DFT results

crystal & space group & system & functional & result & experiment \\
\hline
cubic Mo & Im3̄m, No. 229 & at 20 GPa & PBEsol & cell parameter a 3.066 Å; density 11.06 g/cc; mean nearest-neighbour distance 2.655 Å; shortest Mo–neighbor distance in the first coordination shell 2.655 Å; longest Mo–X distance (X = first-shell neighbor) 2.655 Å; volume change -6.070 % & Mo (Im-3m) at ambient pressure: a = 3.147 Å (powder, 298 K, X-ray diffraction); Mo (cubic, Im-3m) at ambient pressure: density 10.2 g/cm³ \\
monoclinic Li₆Hf₂O₇ & C2/c, No. 15 & -2.4% uniaxial strain parallel to [100] & PBE & cell parameter a 10.18 Å; b-axis length 6.021 Å; c 10.22 Å; density 5.501 g/cc; mean nearest-neighbour distance 1.994 Å; shortest Hf–neighbor distance in the first coordination shell 2.030 Å & Li6Hf2O7 (C2/c): a = 10.416, b = 5.968, c = 10.159 Å (powder X-ray diffraction, on the paper's own axes) \\
rhombohedral Co₃InPbS₂ & R3̄m, No. 166 & (0001) biaxial strain, ε = -1.5% & PBEsol & cell parameter a 5.215 Å; c 13.59 Å; density 8.759 g/cc; mean nearest-neighbour distance 2.288 Å; shortest Co–neighbor distance in the first coordination shell 2.137 Å; longest Co–X distance (X = first-shell neighbor) 2.137 Å & - \\
trigonal WMo₃Se₂Te₆ & P3m1, No. 156 & (0001) biaxial strain, ε = +2.4% & r2SCAN+rVV10 & cell parameter a 3.564 Å; c 27.51 Å; density 7.655 g/cc; mean nearest-neighbour distance 2.680 Å; shortest Te–neighbor distance in the first coordination shell 2.725 Å; longest Te–X distance (X = first-shell neighbor) 2.733 Å & - \\